{"formula": "NbWGeSi3", "sg": "Cm", "case": "at 2 GPa", "xc": "r2SCAN", "distance from Nb to its farthest first-shell neighbor [Å]": 2.712, "volume change [%]": -1.001}
{"formula": "ZnAl", "sg": "R-3m", "case": "+3% biaxial strain in the (0001) plane", "xc": "PET-OMAD-S (machine-learned potential)", "softest optical mode frequency at q = 0 (negative if unstable) [cm⁻¹]": 149.1}
{"formula": "Mg2CaSb2", "sg": "P-3m1", "case": "-1% axial strain in the [11-20] direction", "xc": "revPBE", "computed energy gap [eV]": 0.88}
{"formula": "Zn2HgCdS4", "sg": "Cm", "case": "(100) plane strained biaxially by -3%, remaining dimensions unchanged", "xc": "HSE06@PBE", "computed Eg^dir [eV]": 1.965}
{"formula": "Ta2LuScO8", "sg": "P2", "xc": "HSE06", "computed Eg^dir [eV]": 5.783}
{"formula": "CdCu2GeO4", "sg": "P-3m1", "xc": "PBE+D3(BJ)", "a-axis length [Å]": 3.072, "length of lattice vector c [Å]": 11.43, "D_calc [g/cm3]": 6.683, "avg. NN distance rNN [Å]": 2.070}
{"formula": "MnTe", "sg": "P63/mmc", "case": "+3% (11-20) biaxial strain", "xc": "HSE06", "largest local spin magnetic moment μ_spin [μB]": 4.339, "experiment": "MnTe (P63/mmc): ordered moment 4.62 μB (for Mn, at 2 K, by neutron diffraction, on a single crystal)"}
{"formula": "ZnPtY2", "sg": "P4/mmm", "xc": "PBE", "ΔHf [eV/atom]": -0.80}
{"formula": "InCsTe3", "sg": "P21/c", "xc": "PBE", "remark": "doubtful: it includes the strain energy of another functional's geometry", "ΔHf [eV/atom]": -0.56}
{"formula": "SnBiSbTe4", "case": "sheet", "xc": "WC", "ionization energy [eV]": 5.02}
{"formula": "ReVMo2S8", "sg": "P-6m2", "xc": "PBE+D3(BJ)", "a-axis length [Å]": 3.151, "length of lattice vector c [Å]": 23.69, "D_calc [g/cm3]": 5.586, "avg. NN distance rNN [Å]": 2.383}
{"formula": "edgarbaileyite (Hg6Si2O7)", "case": "-2% (010) biaxial strain", "xc": "HSE06@PBE", "computed Eg^dir [eV]": 2.704}